Compound & Symmetry & Case & Method & Remark & Theoretical band gap [eV] & measured \\
\hline
Cu$_3$RuMg$_4$ & P4/mmm & - & DFT (LDA) & - & 0.00 & - \\
ordered Mg$_{0.2}$Cd$_{0.4}$Hg$_{0.4}$Se & I$\bar{4}$m2 & (001)-plane biaxial strain: -0.8% & hybrid DFT (HSE06) & - & 0.96 & - \\
Ni4V2Ge5 & Ibam & -1% uniaxial strain along [100] & hybrid DFT (HSE06) & - & 0.00 & - \\
OsLu$_2$LiO$_6$ & P2$_1$/c & in the LiLa$_2$OsO$_6$ lattice & DFT-PBEsol & - & 0.29 & - \\
Sn$_2$HfS$_6$ & - & sheet, under an in-plane biaxial strain of +4.8% & HSE06@PBE & - & 1.85 & - \\
Ir4AgGa3 & P4/mmm & - & DFT-PBEsol & - & 0.00 & - \\
WSe$_2$ & P$\bar{6}$m2 & at p = 0.5 GPa & hybrid DFT (HSE06) & - & 1.55 & WSe2 (2H, P63/mmc) at ambient pressure: band gap = 1.2 eV \\
C6Br4O6Ru2 & C2/m & - & GAM & - & 2.21 & - \\
Ni$_6$PtCr & P4/mmm & - & DFT (r2SCAN) & - & 0.00 & - \\
Ge$_2$SnTe$_4$ & C2/m & (001)-plane biaxial strain: -1.6% & DFT-PBEsol & - & 0.00 & - \\
ordered HgBeSe$_{0.5}$Te$_{1.5}$ & P3m1 & +2.4% biaxial strain in (10$\bar{1}$0), no Poisson relaxation & HSEsol & - & 0.17 & - \\
Sn$_2$PbBaO$_6$ & Pmm2 & (010)-plane biaxial strain: -1.5% & HSE06@PBE & - & 2.84 & - \\
cubic NiO & - & - & HSEsol & not the ground state & 2.81 & band gap = 4.0 eV (rocksalt (cubic)) \\
BeMn3Te4 & P-4m2 & - & hybrid DFT (HSE06) & not the ground state & 1.47 & - \\
stannite CdCu$_2$SiTe$_4$ & - & (110)-plane biaxial strain: -2.4% & DFT (r2SCAN) & - & 0.48 & - \\
Sc2SnTe & I-42d & - & hybrid DFT (HSE06) & - & 0.82 & - \\
Bi$_4$In$_4$HgTe & R3m & - & hybrid DFT (HSE06) & - & 0.00 & - \\
Ag2O & Pnma & - & hybrid DFT (HSE06) & - & 0.00 & Ag2O (Pn-3m): band gap = 1.2 eV \\
IF5 & Cmc21 & at 1 GPa & HSE06+D3 & - & 6.39 & - \\
SrCu2O2 & I41/amd & +2% biaxial strain in the (001) plane, other dimensions held & AM05 & - & 1.72 & unstrained SrCu2O2 (I41/amd): band gap = 3.34 eV (polycrystal, spectroscopic ellipsometry) \\
Ga$_2$Cu$_3$Sb & P4/mmm & - & hybrid DFT (HSE06) & - & 0.00 & - \\
SiHF$_3$ & P6$_3$ & at p = 8 GPa & HSE06+D3 & - & 10.55 & - \\
C6H7FO3 & P1 & at 1 GPa & DD-r2SCANH & - & 9.28 & - \\
AgC$_5$N$_6$H$_3$ & P2$_1$/c & -1.2% uniaxial strain parallel to [001] & hybrid DFT (HSE06) & - & 2.73 & - \\